carbon nitride imide (HC2N3), (110) surface plane, 3.9 Å thick film / HSE06 / theoretical bandgap energy: 4.01 eV
AlZn2PdY4(10-10) in R-3m, 5.7 Å thick film / HSEsol / theoretical bandgap energy: 0.00 eV
NbTiSe in P4/nmm, two-dimensional crystal, 2L / rVV10 / theoretical bandgap energy: 0.00 eV
In2Hf in I4_1/amd / r²SCAN / theoretical bandgap energy: 0.00 eV
monoclinic wolframite-type WCuO4 in P2/c / HSE06 (remark: not the ground state) / theoretical bandgap energy: 3.07 eV [measured: WCuO4 (P-1): band gap 2.25 eV]
alpha-GaF3(10-10), 5.8 Å thick film / r²SCAN / theoretical bandgap energy: 5.15 eV [measured: bulk GaF3 (R-3c): band gap 9.8 eV]
ReTl2Br6 in C2/m, two-dimensional crystal, 1 ML / LDA (remark: not the ground state) / theoretical bandgap energy: 0.55 eV
Au5Pd4Sc(001) in P-1, 12.1 Å thick film / r²SCAN / theoretical bandgap energy: 0.00 eV
BaSF(100) in C2/m, 11.7 Å thick film / HSE12s / theoretical bandgap energy: 2.88 eV [measured: bulk BaSF (C2/m): band gap 2.7 eV (optical reflectance)]
Sn2Se3 in R-3m / HISS / theoretical bandgap energy: 0.00 eV
La2GeI2 in R-3m, two-dimensional crystal, 2L / rVV10 / theoretical bandgap energy: 0.39 eV
ZnAs2F12 in P-1 / r2SCAN+D3(BJ) / theoretical bandgap energy: 5.37 eV